First-principles data

Within WC, SrAlGeH (P3m1) (remark: doubtful: it includes the strain energy of another functional's geometry) is found to have an E_form of -0.56 eV/atom.
PtSb2 (P-3m1) was studied in r²SCAN+D3(BJ), where its E_form equals -0.36 eV/atom. Experiment gives PtSb2 (Pa-3) a formation enthalpy of -159.6 kJ/mol (powder, high-temperature direct synthesis calorimetry).
Cr4GaTlC2 (P-6m2) was studied in LDA, where its E_form equals -0.02 eV/atom.
Mg2PI (R3m) was studied in PBE+D3(BJ), where its E_form equals -0.68 eV/atom.
B2 ZnTi (Pm-3m) was studied in PET-OMat-S (machine-learned potential), where its E_form equals -0.20 eV/atom.
Within PET-OMAD-S+D3(BJ) (machine-learned potential), ZrGeSiN4 (Pm) is found to have an E_form of -0.87 eV/atom.
SnPt2MoS8 (Cm) was studied in rVV10, where its E_form equals -0.46 eV/atom.
BiScN2 (C2/m) was studied in PBEsol, where its E_form equals -0.60 eV/atom.